tetragonal ZrO2, -0.75% uniaxial strain along [110] / DFT (PBEsol) / cell volume per atom 11.0 Å3/atom; vs lab value: unstrained ZrO2 (P42/nmc): volume = 11.13 Å³/atom (diffraction)
Mg4ZrSnO8 (P2/m), +3% biaxial strain in the (001) plane / HSE06@PBE / calculated direct gap E_g,dir 4.902 eV
ordered Ba0.5Sr0.5TiO3 (Pmm2) / PBEsol+U / calculated E_gap 2.25 eV; vs lab value: Ba0.5Sr0.5TiO3 (alloy, Pm-3m): optical gap = 3.05 eV (film, spin-coated at 5500 rpm on Si, annealed at 850 C, Tauc plot from reflectance)
Cu9CeMg2 (P6_3/mmc), -2% biaxial strain in the (11-20) plane / MACE-MPA-0 (machine-learned potential) / cell volume per atom 14.7 Å3/atom
chalcopyrite GaCuSe2 (I-42d) / DFT (PBEsol) (remark: doubtful: it includes the strain energy of another functional's geometry) / E_f -0.45 eV per atom; vs lab value: formation enthalpy = -316.6 kJ/mol
MgHgI4 (P-4m2), +0.75% biaxial strain in the (001) plane / optB88-vdW / E_strained − E_unstrained 0.277 meV per atom / ⟨σ_∥⟩ (tension positive) 0.141 GPa
Hf4TiS2Se8 (P3m1) / r²SCAN+D3(BJ) / E_f -1.56 eV per atom
Cs2Se (P6_3/mmc), at 2 GPa / DFT (PBE) / cell volume per atom 38.6 Å3/atom
PdCoSi2 (P2_1), -1.2% uniaxial strain along [100] / DFT (PBEsol) / lattice parameter a 4.545 Å / unit-cell edge length b 4.638 Å / lattice parameter c 4.639 Å / mass density 7.526 g/cm^3 / average nearest-neighbor distance ⟨d_NN⟩ 2.382 Å / shortest Co nearest-neighbour distance 2.350 Å
gamma′-Co3Ti / DFT (r2SCAN) (remark: doubtful) / magnetic moment per atom 0.69 μB/atom
Mg3AsH3 (Pm-3m) / DFT (PBEsol) / hole effective mass m_h* harmonically averaged over directions 0.648 m0 / G_H 34.99 GPa / polycrystalline Young's modulus (Hill) 84.93 GPa / single-crystal elastic constant C11 109.5 GPa / single-crystal elastic constant C12 19.41 GPa
HfCdP2 (R3m), at 1 GPa / DFT (PBE) / CBM effective mass 0.99 m0
TaBiBa2O6 (P4/mmm) / MS2 / electronic DOS in a window of about ±0.2 eV centered on the Fermi energy 0.101 states/eV per atom
ordered MoS0.5SeTe0.5 (P3m1), at 8 GPa / PET-OMAD-S+D3(BJ) (machine-learned potential) (remark: without LO-TO splitting) / maximum zone-center phonon frequency (no LO-TO splitting) 441 cm-1
InCaRbP2 (P-4m2) / DFT (PBE) / calculated direct gap E_g,dir 0.873 eV
Cr3Li2SbO8 (R-3m) / PBE+U / max. atomic spin moment m_s 2.970 Bohr magnetons